DFT results

r2SCAN+U predicts that Mn3CoNa2O8 (space group C2/m) has a formation enthalpy of -1.9 eV per atom.
r2SCAN predicts that BeTi2Ge2 (space group P4/mbm) has a compression modulus of 127 GPa.
r2SCAN+D4 gives BiTeF (space group P63mc) a V/N of 27 A^3/atom.
r2SCAN+U gives MnKI3 (space group Pnma) a V/N of 37 A^3/atom.
HSE06 predicts that ThNF (space group R-3m) has a theoretical smallest direct gap of 3.29 eV. In experiments on it, the band gap is 3.0 eV (approximate experimental value).
r2SCAN gives Au15Ba2As2 (space group R-3m) a V/N of 21 A^3/atom.
DD-r2SCANH with spin-orbit coupling predicts that Au2BaSe2 (space group C2/m) has a DD-r²SCANH E_g(min. direct) − E_g(fundamental) of 0.00 eV.
r2SCAN gives AuYGe (space group P63mc) a shear modulus of 49 GPa and an elastic modulus of 127 GPa.
PBE gives CaNH (space group P4/nmm) a V/N of 14 A^3/atom.
r2SCAN+U predicts that V2O3F4 (space group Cc) has a magnetic moment per atom of 0.0 μB/atom.
r2SCAN predicts that Al2Co3Si2 (space group Cmmm) has a magnetic moment per atom of 0.1 μB/atom.
r2SCAN predicts that YFe2Ge2 (space group I4/mmm) has a compression modulus of 113 GPa.
r2SCAN+rVV10 predicts that BaCd2Sb2 (space group I4/mmm) has a magnetic moment per atom of 0.0 μB/atom.
r2SCAN predicts that CaC2 (space group Immm) has a formation enthalpy of 0.0 eV per atom. Experimentally, CaC2 (C11, I4/mmm) has a formation enthalpy of -59.8 kJ/mol (298 K).
r2SCAN+rVV10 gives AlIn2ClF4 (space group P2) a theoretical smallest direct gap of 2.30 eV.
r2SCAN gives Lu2RhIn8 (space group P4/mmm) a formation enthalpy of -0.5 eV per atom.
r2SCAN predicts that Sc3Ti2Ir3 (space group P63/mcm) has a theoretical band-gap energy of 0.0 eV.
r2SCAN gives PbNa2O3 (space group C2/c) a compression modulus of 83 GPa.
GW (G₀W₀@r2SCAN) gives VDyO4 (space group I41/amd) (remark: 4f levels left out) a theoretical band-gap energy of 5.2 eV. Measurements on it find a band gap of 3.65 eV (powder, diffuse reflectance).
r2SCANh gives Sr2FeO4 (space group Cmce) a band gap calculated with the r2SCANh hybrid functional of 0.99 eV and a r²SCANh direct–fundamental gap difference of 0.06 eV.
r2SCAN+U predicts that CoB2O4 (space group Pc) has a crystallographic density D_x of 4.06 g cm⁻³ and an energy relative to competing phases of 52 meV per atom.
r2SCAN predicts that Lu(OH)3 (space group P63/m) has a magnetic moment per atom of 0.0 μB/atom.
HSE06 gives TaCu2PN4 (space group I-4) a theoretical band-gap energy of 2.1 eV.
r2SCANh gives CdMg2Sb2 (space group P-4m2) a magnetic moment per atom of 0.0 μB/atom.